Calculated properties

## CdGa2S4 in Fd-3m
PBEsol results
hole conductivity effective mass (directional harmonic mean): 0.672 m0
experiment: CdGa2S4 (I-4): hole mass 0.59 m_e (single crystal, 10 K, analysis of measured exciton spectra)

## CdMn2O3 in C2/m, treated as non-magnetic
rSCAN results
DOS within ~0.4 eV of EF: 1.035 states/eV per atom

## NbReSe3Te in P3m1
LDA results
E_form: -0.40 eV atom⁻¹

## ZnSiO3 in Imm2, Imm2 starting structure
PBEsol+U results
volume per atom: 8.5 Å³ per atom
experiment: ZnSiO3 (C2/c): volume 11.05 Å³/atom (diffraction)

## Na2SrGeS4 in I-42m, +3% strain along [001], no Poisson relaxation
rVV10 results
calculated direct gap Eg,dir: 2.423 eV
experiment: unstrained Na2SrGeS4 (R3c): optical gap 3.8 eV (at an unstated temperature, from the absorption edge)

## GeTiCSn in P3m1
r2SCAN results
DOS within ~0.2 eV of EF: 0.671 states/eV per atom

## ZrSiO4 in I41/amd
r2SCAN results
calculated direct gap Eg,dir: 5.460 eV

## LuTaO4 in R-3m
PET-OMat-S+D3(BJ) (machine-learned potential) results
modulus of rigidity (Hill average): 117.7 GPa
VRH Young's modulus: 303.6 GPa
c11: 401.6 GPa
c12: 151.4 GPa
c13: 183.3 GPa
c33: 331.3 GPa

## Hf2ZrTaO8 in C222
PBE results
remark: doubtful
DOS within ~0.4 eV of EF: 0.283 states/eV per atom

## Ga2AlAs3 in P3m1, P3m1 order with 33% unlike pairs
HSE06@PBE results
calculated direct gap Eg,dir: 1.157 eV

## PtNi2 in Cmmm
WC results
remark: doubtful: it includes the strain energy of another functional's geometry
energy relative to the ordered I4/mmm structure: -34.95 meV per atom

## KLuCo2F8 in I422
PBE+U results
E_form: -3.14 eV atom⁻¹

## Ga4TeSe2S in P3m1, (0001) biaxial strain, ε = -3%
PBE+D3(BJ) results
volume per atom: 24.0 Å³ per atom

## NaAuC2N2 in R-3, (0001) biaxial strain, ε = +1%
r2SCAN results
remark: doubtful
hole conductivity effective mass (directional harmonic mean): 0.459 m0

## Fe3GaO6 in R3, (0001) biaxial strain, ε = -0.5%
PBE results
cell parameter a: 5.022 angstrom
cell length c: 13.88 angstrom
mass per unit volume: 5.477 g/cm3
mean NN distance: 1.933 angstrom
shortest center-to-vertex distance in the Fe coordination polyhedron: 1.921 angstrom
longest center-to-vertex distance in the Fe coordination polyhedron: 2.162 angstrom

## SnBi2Te4 in I-4m2, 1 GPa
PBE results
cell parameter a: 6.273 angstrom
cell length c: 12.44 angstrom
mass per unit volume: 7.102 g/cm3
mean NN distance: 3.120 angstrom
shortest center-to-vertex distance in the Bi coordination polyhedron: 3.115 angstrom
longest center-to-vertex distance in the Bi coordination polyhedron: 3.150 angstrom
experiment: SnBi2Te4 (trigonal, R-3m) at ambient pressure: density 7.49 g/cm³ (calculated from lattice parameters)

## AuAg in Pm-3m
EAM (force field) results
volume per atom: 17.2 Å³ per atom

## Rb2SeCl3I3 in R3m
SevenNet-0 (machine-learned potential) results
remark: doubtful: it relaxed to a cell whose proportions differ from the given one's by over 8%
volume per atom: 37.6 Å³ per atom

## YGaAlN3 in P3m1
PBE results
mass per unit volume: 4.674 g/cm3
mean NN distance: 1.981 angstrom
cell parameter a: 3.365 angstrom
cell length c: 16.49 angstrom
average of the 4 shortest interatomic distances from the Y site: 2.194 angstrom

## ZrSe3 in P21/m
LDA results
DOS within ~0.2 eV of EF: 0.188 states/eV per atom

## FeCo2Ni3 in C2/m
PBEsol results
volume per atom: 10.5 Å³ per atom

## NbP in I41md
optB86b-vdW results
volume per atom: 16.0 Å³ per atom

## Ta2NbMoCo8 in P3m1
PET-OMat-S (machine-learned potential) results
c44: 79.80 GPa

## NaNbSe2 in P63/mmc, (0001) biaxial strain, ε∥ = +2.4%, ε⊥ = 0
LDA results
electron effective mass m*: 0.55 m0